DFT results

Na3LiP2O7 (C222_1, orthorhombic) | DFT-HSE06 | electronic contribution to the dielectric constant 2.28 | refractive index 1.51 | double refraction 0.009 | reflectivity below the band gap 0.041 | α_el 10.9 Å³ per formula unit
Cd2Si2AsP3 (C2, monoclinic) | DFT-r2SCAN | electronic contribution to the dielectric constant 10.0 | ionic dielectric constant 2.53 | refractive index 3.16 | double refraction 0.049 | reflectivity below the band gap 0.270 | α_el 31.3 Å³ per formula unit
SrPtIrO6 (P312, trigonal) | r2SCAN and HSE06 | electronic contribution to the dielectric constant 7.00 | ionic dielectric constant 5.83 | refractive index 2.65 | double refraction 0.993 | reflectivity below the band gap 0.204 | α_el 20.2 Å³ per formula unit
EuZnSbF (P4/nmm, tetragonal) | DFT-HSE06 | electronic contribution to the dielectric constant 8.52 | refractive index 2.92 | double refraction 0.737 | reflectivity below the band gap 0.240 | α_el 14.5 Å³ per formula unit
TlNbOBr4 (C2, monoclinic) | DFT-HSE06 | electronic contribution to the dielectric constant 4.90 | refractive index 2.21 | double refraction 0.311 | reflectivity below the band gap 0.142 | α_el 25.5 Å³ per formula unit
BiTaF8 (P2_1/m, monoclinic) | r2SCAN and r2SCAN+rVV10 | electronic contribution to the dielectric constant 2.57 | ionic dielectric constant 9.86 | refractive index 1.60 | double refraction 0.075 | reflectivity below the band gap 0.053 | α_el 11.9 Å³ per formula unit
fcc lanthanum trihydride | DFT-HSE06 | electronic contribution to the dielectric constant 9.23 | refractive index 3.04 | double refraction 0.000 | reflectivity below the band gap 0.255 | α_el 7.57 Å³ per formula unit
MgAl2O4 (P3m1) | DFT-r2SCAN | electronic contribution to the dielectric constant 2.92 | ionic dielectric constant 5.16 | refractive index 1.71 | double refraction 0.002 | reflectivity below the band gap 0.068 | α_el 6.14 Å³ per formula unit [measured: MgAl2O4 (Fd-3m): electronic permittivity 2.77 (300 K, infrared reflectance); MgAl2O4 (cubic spinel, Fd-3m): refractive index 1.72 (ceramic)]